Calculated properties

magnesium peroxide (MgO₂) in R3̄m, spin-unpolarized / r²SCAN+rVV10 / V/N 9.9 A^3/atom
CsIO4 in I41/amd / r²SCAN / V/N 24.9 A^3/atom; vs experimental value: CsIO4 (Pnma): volume 21.20 Å³/atom (diffraction)
Ba₄NI₄F in I222 / r²SCAN+rVV10 / V/N 36.1 A^3/atom
LuBi₂O₄Br in P4/mmm / GGA-PBE / V/N 17.6 A^3/atom; vs experimental value: volume 16.82 Å³/atom (diffraction)